With a learned potential, on a structure that the potential relaxed and DFT didn't, we obtain for trigonal lithium bismuth selenide LiBiSe2 (P-3m1) a mean atomic volume of the structure optimised with a machine-learned potential and not with DFT of 23.58 A^3/atom, an E_f (MLIP energy and geometry, not DFT-relaxed) of -0.720 eV/atom and a ML-potential decomposition energy (negative if stable, structure relaxed by the potential and not by DFT) of 29 meV/atom. With a learned potential, on a structure that the potential relaxed and DFT didn't, we obtain for monoclinic MnTaO3F (Cc) a mean atomic volume of the structure optimised with a machine-learned potential and not with DFT of 12.10 A^3/atom, an E_f (MLIP energy and geometry, not DFT-relaxed) of -2.904 eV/atom and a ML-potential decomposition energy (negative if stable, structure relaxed by the potential and not by DFT) of 46 meV/atom. With a learned potential, on a structure that the potential relaxed and DFT didn't, we obtain for monoclinic lithium silver lead fluoride LiAgPb2F6 (P2_1/c) a mean atomic volume of the structure optimised with a machine-learned potential and not with DFT of 14.34 A^3/atom, an E_f (MLIP energy and geometry, not DFT-relaxed) of -2.213 eV/atom and a ML-potential decomposition energy (negative if stable, structure relaxed by the potential and not by DFT) of 34 meV/atom. With a learned potential, on a structure that the potential relaxed and DFT didn't, we obtain for monoclinic lithium strontium chromium nitride LiSrCrN3 (P2_1) a mean atomic volume of the structure optimised with a machine-learned potential and not with DFT of 13.06 A^3/atom, an E_f (MLIP energy and geometry, not DFT-relaxed) of -0.641 eV/atom and a ML-potential decomposition energy (negative if stable, structure relaxed by the potential and not by DFT) of 113 meV/atom. With a learned potential, on a structure that the potential relaxed and DFT didn't, we obtain for Y2Hg (I4/mmm) a mean atomic volume of the structure optimised with a machine-learned potential and not with DFT of 27.55 A^3/atom, an E_f (MLIP energy and geometry, not DFT-relaxed) of -0.412 eV/atom and a ML-potential decomposition energy (negative if stable, structure relaxed by the potential and not by DFT) of 102 meV/atom. As measured, La3Te4 (I-43d) has a volume of 31.88 Å³/atom (diffraction). Calculations on La3Te4 (C2/m) with a learned potential, on a structure that the potential relaxed and DFT didn't yield a mean atomic volume of the structure optimised with a machine-learned potential and not with DFT of 37.10 A^3/atom, an E_f (MLIP energy and geometry, not DFT-relaxed) of -1.763 eV/atom and a ML-potential decomposition energy (negative if stable, structure relaxed by the potential and not by DFT) of 67 meV/atom. With a learned potential, on a structure that the potential relaxed and DFT didn't, we obtain for trigonal barium cobalt oxide Ba6Co7O20 (P-3m1) a mean atomic volume of the structure optimised with a machine-learned potential and not with DFT of 13.77 A^3/atom, an E_f (MLIP energy and geometry, not DFT-relaxed) of -1.836 eV/atom and a ML-potential decomposition energy (negative if stable, structure relaxed by the potential and not by DFT) of 126 meV/atom. With a learned potential, on a structure that the potential relaxed and DFT didn't, we obtain for monoclinic lithium calcium chromium nitride LiCaCrN3 (Cc) a mean atomic volume of the structure optimised with a machine-learned potential and not with DFT of 12.69 A^3/atom, an E_f (MLIP energy and geometry, not DFT-relaxed) of -0.622 eV/atom and a ML-potential decomposition energy (negative if stable, structure relaxed by the potential and not by DFT) of 139 meV/atom.